Calculated properties

DFT-PBE predicts that the (111) fcc cobalt surface (16.2-Å-thick slab) has a net magnetic moment μ of 1.66 μB per atom.

DFT (r2SCAN) predicts that a (110) film of LiAlF4 (about 9 Å thick) has a calculated E_gap of 7.52 eV.

r2SCAN+SOC predicts that In substituting for Mo in TiMoN2 [P63/mmc] (1 in 8) (remark: doubtful: it includes the strain energy of another functional's geometry) has a substitutional energy of 3.72 eV.

RPBE gives the (001) ordered Ge₀.₄Si₀.₆ surface [C2/m] (10.6 Å slab, dangling bonds saturated with H) an E_vac − E_CBM of 3.44 eV.

DFT-PBEsol gives LaYTa2O8 [P2] a ρ_calc of 7.736 g/cc, a mean distance to the closest neighbouring atom of 1.992 Å, a lattice parameter along the a axis of 5.198 Å, a lattice parameter b of 5.552 Å, a c-axis length of 5.378 Å and a lattice parameter β (conventional cell) of 96.99 °.

PET-OMat-S+D3(BJ) (machine-learned potential) gives ordered Cd₁.₅Hg₁.₅Zn₂BeS₆ [Cm] a Voigt–Reuss–Hill shear modulus of 22.58 GPa, an E_VRH of 60.80 GPa, a highest Γ-point phonon frequency of the simulation cell of 533.8 cm^-1, a mixing energy relative to CdHgZn₂S₄ and CdHgBe₂S₄ in the P3m1 structure of -4.326 meV per atom, a Hill-averaged Poisson ratio of 0.346 and an isotropic aggregate VP of 4.284 km/s.

HSE06@PBE predicts that the (0001) ilmenite-type magnesium metagermanate surface (4.6-Å-thick slab) has a calculated E_gap of 4.83 eV. When bulk MgGeO3 (Pbca) is measured, the optical gap is 5.68 eV (polycrystal, 295 K, diffuse reflectance).

DFT (LDA) gives Li at the Ni position (9-fold site) in YNiAl [P31m] (1-in-9 replacement) (remark: doubtful: it includes the strain energy of another functional's geometry) a substitutional energy of 1.38 eV.

optB88-vdW predicts that the (110) TiMoN surface [I4₁md] (5.9-Å-thick slab) has a density of states within about 0.2 eV of the Fermi energy of 1.037 states/eV per atom.

PBEsol+D3(BJ) gives the (0001) facet of quartz (silica) [P3₂21] (11.0-Å-thick slab) a calculated E_gap of 3.66 eV. Measurements on bulk SiO2 (quartz, P3121) find a band gap of 9.0 eV (approximate).

r2SCAN+rVV10 predicts that the (110) surface of Heusler Ni2MnSn [Fm-3m] (8.4 Å film) (remark: doubtful: it includes the strain energy of another functional's geometry) has a specific surface energy of 1.57 J/m².

optB88-vdW predicts that WSSe [P-3m1] has an effective mass of electrons of 0.52 m_0.

DFT-PBEsol predicts that the (100) InGaTe₅ surface [I-4] (15.9-Å-thick slab) has a calculated smallest direct gap of 0.963 eV.

DFT (r2SCAN) predicts that Fe₂Ni [Immm] has a density of states within about 0.4 eV of the Fermi energy of 0.647 states/eV per atom, a spin polarisation in the vicinity of the Fermi level of -56.33 % and a largest single-site spin moment (m_max) of 2.873 μ_B.

SevenNet-0 (machine-learned potential) gives Au at the Cu position in ordered Be₄CuMg₀.₅Cd₀.₅ [P-4m2] (1-in-8 replacement) a substitutional energy of -0.48 eV.

WC gives a (010) film of ZrSi (about 8 Å thick, with Al for the outermost Si) a work function φ of 4.01 eV.

DFT-PBEsol gives the (11-20) CoPdNi surface [P3m1] (7.8-Å-thick slab) a work function φ of 4.64 eV.

DFT-PBEsol predicts that the (11-20) ordered Cs₀.₅Rb₀.₅H surface [R-3m] (10.7-Å-thick slab) has an ionisation energy of 2.96 eV.

PET-OMat-S (machine-learned potential) gives ordered Ga₀.₇₅Al₀.₂₅P₀.₂₅Sb₀.₇₅ [Cm] an enthalpy of formation of -0.19 eV per atom.

DFT-PBE predicts that Se at the S position (next to 3 Cd and 3 Zn) in MgCdZnS₃ [P3m1] (1-in-12 replacement) (remark: doubtful: it includes the strain energy of another functional's geometry) has a substitutional energy of 0.23 eV.

HSE03 gives a two-dimensional structure of ordered WS₁.₅Te₀.₅ [Pmc2₁] (1L) a calculated smallest direct gap of 1.983 eV.

rev-vdW-DF2 gives a two-dimensional structure of Zn₃SiSe [P3m1] (1L) a cleavage energy of 0.39 J/m².

DFT-PBE gives the (11-20) HfMoN₂ surface [P-6m2] (4.4-Å-thick slab) a specific surface energy of 2.23 J/m².

PET-MAD-S 1.6 (machine-learned potential) predicts that the neutral Nb vacancy (site 2 of 5) in Nb₇MoN₈ [Pmm2] (relative to the pure elements, supercell of 32 atoms) has a ΔEf of 1.89 eV.